Simulation summary

MACE-MPA-0 (machine-learned potential) gives ordered GaP0.5As0.5 (Ima2) a mean atomic volume of 22.2 Å³/atom. Stillinger-Weber (force field) gives ordered CdS0.5Te0.5 (P-4m2) a mean atomic volume of 29.1 Å³/atom. PET-OMAD-S+D3(BJ) (machine-learned potential) predicts that Al2Ga5InTe8 (P3m1) has a mean atomic volume of 28.6 Å³/atom. MACE-MPA-0 (machine-learned potential) gives I6In4Pb (Pbam) a mean atomic volume of 41.6 Å³/atom. DFT-PBE predicts that AlIn5N4P2 (Cm) has a mean atomic volume of 17.9 Å³/atom. DFT-PBEsol predicts that ordered Mg0.5Zn0.5O (P3m1) has a mean atomic volume of 11.8 Å³/atom. PET-OMAD-S (machine-learned potential) gives defect chalcopyrite Ga2S4Zn a mean atomic volume of 20.4 Å³/atom. PET-OMat-S+D3(BJ) (machine-learned potential) gives BGaNP (P-6m2) ((0001) in-plane biaxial strain of -1%) a mean atomic volume of 15.3 Å³/atom. DFT (r2SCAN) gives InO3Sc (R3c) a mean atomic volume of 12.3 Å³/atom. DFT (LDA) gives CdS2Sn (P4mm) (at 1 GPa) a mean atomic volume of 21.4 Å³/atom. DFT-PBEsol gives CoMnTe2 (P-3m1) (remark: doubtful: it relaxed to a cell whose proportions differ from the given one's by over 8%) a mean atomic volume of 18.4 Å³/atom. DFT-PBE predicts that ordered In1.5Ga0.5O3 (R3) has a mean atomic volume of 12.3 Å³/atom. BLYP predicts that MoNb2Ru3Si3 (Amm2) has a mean atomic volume of 15.4 Å³/atom. DFT-PBEsol predicts that CaS2SeZn2 (Imm2) has a mean atomic volume of 23.2 Å³/atom. DFT-PBE gives MgPb2S2Se (P-3m1) a mean atomic volume of 24.8 Å³/atom. optB88-vdW gives Ag2PdSn (P3m1) (at 8 GPa) a mean atomic volume of 17.9 Å³/atom. rev-vdW-DF2 predicts that CdSSeSn (Pm) ((001) in-plane biaxial strain of -3%) has a mean atomic volume of 23.1 Å³/atom. DFT-PBEsol predicts that Al3As4In4P3 (R3m) ((0001) in-plane biaxial strain of -0.5%) has a mean atomic volume of 24.5 Å³/atom. DFT-PBE gives Pb2TiSnO6 (Fm-3m) a mean atomic volume of 13.3 Å³/atom. MACE-MPA-0 (machine-learned potential) gives CaIPSr (Pmm2) (at 1.5 GPa) a mean atomic volume of 41.0 Å³/atom. DFT-PBEsol gives ordered Sc0.5Al0.5N (P4/mmm) a mean atomic volume of 9.9 Å³/atom. DFT-PBEsol gives Hf2NbO8Zr (Cmmm) a mean atomic volume of 12.3 Å³/atom. DFT-PBEsol predicts that Ga2O3 (R3m) has a mean atomic volume of 10.3 Å³/atom. Measurements on Ga2O3 (C2/m) find a volume of 10.44 Å³/atom (273 K, diffraction). DFT-PBEsol predicts that rocksalt OZn (Fm-3m) ((001) in-plane biaxial strain of -0.5%) has a mean atomic volume of 9.7 Å³/atom. Experiment gives unstrained OZn (P63mc) a volume of 11.90 Å³/atom (293 K, diffraction).